Calculated properties

r2SCAN, against HSE06's band edges run on Mg₂TiO₄ [P2/c, No. 13], O monovacancy finished: depth of the V_O donor level below the conduction band edge = 0.97 eV, energy separation between the deepest defect level and the nearest band edge = 1.30 eV
r2SCAN+U run on Ni(HF₂)₃ [P-1, No. 2] finished: mass density = 2.56 g cm⁻³, decomposition energy (negative if stable) = 56 meV per atom
HSE06 run on delafossite AgAlO2 [R-3m] finished: calculated Eg = 2.84 eV; vs expt.: band gap = 3.2 eV (3-layer polytype, powder, diffuse reflectance)
r2SCAN run on LiTa₃O₃ [Pm-3m, No. 221] finished: formation energy from the elements = -1.80 eV/atom
r2SCAN run on Y₂ThNi₂ [Pnnm, No. 58] finished: formation energy from the elements = -0.31 eV/atom
r2SCAN+rVV10 run on Mg₂GaSbO₆ [R3, No. 146] finished: formation energy from the elements = -2.35 eV/atom
r2SCAN run on Co5Ga4Ge [C2/m] finished: elastic shear modulus = 86 GPa, elastic modulus (E) = 224 GPa
r2SCAN run on HfNi₆Pd₄ZnAl₈ [I-4, No. 82] finished: compression modulus = 170 GPa
r2SCAN run on Ta₁₅SnGeC₁₄ [P2₁/m, No. 11] finished: average volume per atom = 12.0 Å^3/atom
the study of adsorption in HSE06+D4 (starting from r2SCAN's structures) run on SrCa₂Al₆C₆ [P-31m, No. 162], (2-1-11) surface, slab: large finished: HSE06-D4 Ead of H = -0.20 eV
r2SCAN run on Hf₁₂TlPbGe₄C₆ [Amm2, No. 38], treated as non-magnetic finished: average volume per atom = 16.5 Å^3/atom
r2SCAN+rVV10 run on Sc₄ZrN₅ [I4/m, No. 87] finished: magnetization M = 0.00 μB/atom
HSE06 run on NaB₄N₄H [P2₁/c, No. 14] finished: calculated minimum direct energy gap = 4.83 eV
r2SCAN+rVV10 run on SrZrSb [P4/nmm, No. 129] finished: average volume per atom = 29.1 Å^3/atom
HSE06 (on a learned potential's structures, which DFT didn't relax again where its forces were small, with any size correction from that potential's own relaxations, and in HSE06's lattice) run on LiLa₂BiO₆ [P2₁/c, No. 14], ion: Cu, by: interstitial, directions: 1 finished: copper interstitial migration energy along the most favorable pathway (HSE06) = 1.42 eV
r2SCAN run on Mo2ReSi6 [I4/mmm], (110) surface, slab: large finished: r2SCAN-calculated adsorption energy E_ads for H₂O = -0.65 eV, r2SCAN-calculated adsorption energy E_ads for NH₃ = -1.09 eV, adsorption energy of H₂O relative to that of NH₃ at the r²SCAN level = 0.45 eV
r2SCAN+U run on Li₄Ni(PO₄)₂ [P2₁/c, No. 14] finished: average volume per atom = 10.7 Å^3/atom
r2SCAN run on ordered RuGe₀.₂₅Si₀.₇₅ [R3, No. 146], neutral Si monovacancy, Si-rich limit finished: defect formation energy = 2.91 eV
G0W0 with spin-orbit coupling run on Ba2PdS2F2 [Cmcm] finished: calculated Eg = 1.90 eV
r2SCAN+rVV10 run on Cs₂SrMgF₆ [Pm-3m, No. 221] finished: formation energy from the elements = -3.62 eV/atom
r2SCAN run on CsTlGa₂S₄ [C2/c, No. 15] finished: mass density = 4.53 g cm⁻³, decomposition energy (negative if stable) = -3 meV per atom, crystal binding energy relative to isolated atoms = 3.56 eV/atom
r2SCAN run on Sc35GeN32 [P4/mmm] finished: elongation of the equilibrium crystal shape = 1, flatness of the crystal's equilibrium form = 1.14, surface area fraction of the dominant form on the equilibrium crystal shape = 62 %, surface energy weighted by Wulff facet area fractions = 1.27 J/m2, formation energy ΔEf for a 5 nm crystallite = -1.938 eV/atom, equilibrium crystal shape (ECS) sphericity Ψ = 0.81
r2SCAN+rVV10 run on Zn2AsBr [I-42d], (211) surface finished: surface energy σ = 0.53 J/m2
r2SCAN run on Ta₂NbC₂S [P6₃/mmc, No. 194] finished: formation energy from the elements = -0.72 eV/atom
r2SCAN run on MgTiVO₄ [P4₁22, No. 91] finished: mass density = 4.13 g cm⁻³, decomposition energy (negative if stable) = -9 meV per atom, crystal binding energy relative to isolated atoms = 6.19 eV/atom
r2SCAN run on Mg₂Cr₃N₅ [Cmc2₁, No. 36] finished: elastic shear modulus = 55 GPa, elastic modulus (E) = 148 GPa
r2SCAN run on Rb₆BaCa₄Zr₃O₁₄ [C2, No. 5] finished: average volume per atom = 16.2 Å^3/atom
r2SCAN+U run on MnSiAs2O6 [P21/c] finished: mass density = 3.49 g cm⁻³, decomposition energy (negative if stable) = 46 meV per atom
r2SCAN run on Y2Fe9Al8 [R-3m] finished: average volume per atom = 14.5 Å^3/atom
r2SCAN run on LiNbO₂ [P-6m2, No. 187], neutral Nb monovacancy finished: change in net spin moment caused by a single vacancy = 1 Bohr magnetons
HSE06 run on Ac₂TiO₅ [Pna2₁, No. 33] finished: calculated Eg = 5.21 eV
r2SCAN run on Sr₂MnTiO₆ [P6₃/mmc, No. 194] finished: mass density = 5.29 g cm⁻³, crystal binding energy relative to isolated atoms = 5.91 eV/atom